First-principles data

formula; space group; case; functional; remark; result; lab value
C8H22N2O20; P-1; at 1.5 GPa; rVV10; doubtful: the cell's symmetry or starting geometry may have kept it from a lower structure; conduction-band effective mass 8.44 m₀; -
Y3GaO6; Cmc21; -; WC; -; calculated smallest direct gap 3.861 eV; band gap = 5.49 eV (powder, UV-visible absorption)
Mn2CoGe; P4/mmm; -; DFT-PBEsol; -; "lattice parameter a 3.576 angstrom; c 3.617 angstrom; mass density 8.670 g cm⁻³; avg. NN distance rNN 2.528 angstrom; shortest center-to-vertex distance in the Co coordination polyhedron 2.528 angstrom; longest Co–neighbour distance in the first coordination sphere 2.543 angstrom"; -
ilmenite-type ZnTiO3; R-3; -0.5% uniaxial strain along [0001]; DFT-PBEsol; -; "harmonic mean of the directional hole effective masses 1.407 m₀; elastic strain energy 0.221 meV/atom; uniaxial stress σ (positive in tension) -1.035 GPa"; -
SnTi3C2Se2; P3m1; at 2 GPa; DFT-r2SCAN; -; average DOS within approximately ±0.2 eV of the Fermi level 0.371 states/eV per atom; -
Hg2Sn2S3Te; Cm; -; r²SCAN0; -; calculated smallest direct gap 0.891 eV; -
Tl3Bi; P63/mmc; -; PET-MAD-S 1.6 (machine-learned potential); -; mean atomic volume 35 Å³/atom; -
Y3HfO; Pm-3m; -; DFT-HSE06; -; E_form -1.0 eV atom⁻¹; -